Computed values

- Ga3Na4Ge3O12Cl in P-43n: r2SCAN, for one domain at 0 K absolute c-axis piezoelectric strain coefficient d_33 0.0 pC/N
- AlSc3Li3Ge2 in P-62m: anisotropic Eliashberg theory in PBEsol T_c obtained by solving the anisotropic Eliashberg equations 0.0 K
- MoBiK5O4 in P-42m: r2SCAN magnetic moment 0.0 μB per atom
- SiO2 in P6/mmm: HSE06 (remark: without LO-TO splitting) highest-frequency Γ mode without LO–TO splitting 1235 cm^-1; vs measured: SiO2 (rutile (stishovite), P42/mnm): highest zone-centre phonon = 967 cm⁻¹ (Raman scattering)
- Ga2GeS4 in P2: r2SCAN+rVV10 electron density-of-states effective mass 0.72 m0, effective electron mass m_n* in the direction of lowest mass 0.31 m0, effective electron mass m_n* in the direction of largest mass 0.84 m0, energy of the next band above the CBM at the same k-point, relative to the CBM 0.73 eV, valence-band DOS effective mass 1.05 m0, smallest principal effective mass of holes 0.31 m0
- MnCuP2S6 in C2: r2SCAN+rVV10, averaged at 300 K average hole effective mass 2.28 m0
- PbAgLu in P63mc: r2SCAN formation energy per atom -0.4 eV/atom
- In4Ba in I4/mmm: r2SCAN+rVV10 cell volume per atom 30 A^3/atom
- LiNbRhIn in F-43m, start: r²SCAN: G0W0@r2SCAN lowest direct QP gap from one-shot GW starting from r2SCAN 1.24 eV, smallest vertical gap minus band gap by single-shot GW on r2SCAN orbitals 0.44 eV
- PbBi12O20 in I23: r2SCAN magnetic moment 0.0 μB per atom
- K2S2O7 in C2/m: an independent-particle absorption spectrum (r2SCAN, shifted to HSE06's gap) high-frequency dielectric constant ε_∞ in the independent-particle approximation 2.24, Abbe value 77.1, polarization anisotropy of the absorption onset 0.17 eV, calculated offset of the absorption edge above E_g 0.56 eV
- NaCuS in P63/mmc: r2SCAN+rVV10 magnetic moment 0.0 μB per atom
- LaFrO2 in P63/mmc: HSE06 (remark: without LO-TO splitting) highest-frequency Γ mode without LO–TO splitting 433 cm^-1
- TiLaN2 in P4/nmm: PBEsol formation energy per atom -1.6 eV/atom
- defect chalcopyrite Ga2ZnTe4 in I-4: r2SCAN cell volume per atom 31 A^3/atom
- Na2ZnGaH2 in R3m: r2SCAN cell volume per atom 17 A^3/atom
- IrYGe2 in Immm: r2SCAN formation energy per atom -0.9 eV/atom
- CaCu5 in P6/mmm: anisotropic Eliashberg theory in PBEsol T_c obtained by solving the anisotropic Eliashberg equations 0.0 K
- CuNaAs in P4/nmm: anisotropic Eliashberg theory in PBEsol T_c obtained by solving the anisotropic Eliashberg equations 0.0 K
- TiP-type HfAs in P63/mmc: r2SCAN ω_p,min over all directions 2.33 eV, ω_p (maximum over directions) 3.35 eV, rms Fermi velocity 4.80 10⁵ m/s, ρλ product 27.8 10⁻¹⁶ Ω m², ρλ along the best axis 23.9 10⁻¹⁶ Ω m², ρ_0λ along the worst transport axis 41.1 10⁻¹⁶ Ω m²
- KBiC2O6 in C2/c: r2SCAN high-frequency dielectric constant ε_∞ 3.10, frequency of the lowest Γ-point optical mode 52 cm^-1, ω_max(Γ) with LO–TO splitting 1564 cm^-1
- BiPdSr in Pnma: r2SCAN calculated energy band gap 0.0 eV
- Co3ZnN in Pm-3m: PBEsol phonon-limited electrical resistivity at 300 K in the lowest-resistivity direction 38.04 μΩ-cm, mean spin polarization of the phonon-limited electrical conductivity -43 %, magnitude of the average transport spin polarization (electron–phonon scattering only) 43 %, highest spin polarisation of the phonon-limited conductivity along any direction 43 %
- AlTeBr3Cl4 in P3: r2SCAN+D4 density ρ 2.91 g/cm³, formation energy with respect to competing phases 44 meV atom⁻¹
- AlRbSi2O6 in C2221: r2SCAN calculated energy band gap 5.5 eV
- HgThAsP in P3m1: HSE06 cell volume per atom 27 A^3/atom
- BaPd2Bi2 in P4/nmm: r2SCAN formation energy per atom -0.7 eV/atom
- base-centered orthorhombic (BCO) NiTi: r2SCAN calculated energy band gap 0.0 eV; vs measured: NiTi (phase not stated): band gap = 0 eV (metallic, no gap)
- PbCdY in P-62m: r2SCAN cell volume per atom 27 A^3/atom
- SnHgTl2Se4 in I-42m: r2SCAN+rVV10 static ε_r 27
- Tl3Ca in Pm-3m: r2SCAN density ρ 9.66 g/cm³, cohesive energy per atom 2.37 eV/atom, Fermi-level density of states 0.479 per eV per atom
- BiZnNa in P4/nmm: r2SCAN density ρ 6.40 g/cm³, formation energy with respect to competing phases 10 meV atom⁻¹, cohesive energy per atom 1.89 eV/atom, Fermi-level density of states 0.11 per eV per atom